DFT-LDA run on ZnPd2Cu (Fm-3m) finished: atomic volume = 12.8 Å3/atom
GGA-PBEsol run on D022 MoNi3 (I4/mmm) finished: atomic volume = 11.4 Å3/atom; vs observed: MoNi3 (Pmmn): volume 11.90 Å³/atom (diffraction)
TM run on LaAuGa6 (P4/mmm), at 5 GPa finished: theoretical band gap = 0.00 eV
DFT-LDA run on SiO2 (P21/c), -2.4% biaxial strain in the (001) plane, other dimensions held finished: theoretical band gap = 5.60 eV; vs observed: unstrained SiO2 (phase not stated): band gap 9.2 eV
GGA-PBEsol run on GaAl4As2Sb3 (I-4m2) finished: formation energy per atom = -0.18 eV/atom
HSE06 hybrid DFT run on SrCa3Ge2O8 (Pm) finished: theoretical density = 4.675 g/cm^3, average nearest-neighbor distance = 2.035 Å, unit-cell parameter a = 5.755 Å, b = 3.143 Å, c-axis lattice parameter = 9.448 Å, angle β between the conventional lattice vectors a and c = 90.38 degrees
HSE06 hybrid DFT run on HfAgIn (P63/mmc), on the lattice of HfPdIn finished: theoretical band gap = 0.00 eV
HSE06 hybrid DFT run on Mg2SnTe2Se2 (P2), at 6 GPa finished: theoretical band gap = 0.72 eV
r2SCAN meta-GGA run on CsRbF2 (P4/mmm) (remark: doubtful) finished: mh* (harmonic average over directions) = 2.906 mₑ
PET-OMat-S (machine-learned potential) run on Al3PAsSb (P3m1), +2.4% biaxial strain in the (11-20) plane finished: strain energy per atom = 11.40 meV per atom, average in-plane stress (σxx + σyy)/2 (tensile > 0) = 3.003 GPa
r2SCAN+rVV10 run on Ga4NP3 (P3m1) finished: theoretical band gap = 0.00 eV
r2SCAN meta-GGA run on Mo3Ru (Immm) (remark: without LO-TO splitting) finished: ω_max(Γ) = 239 cm^-1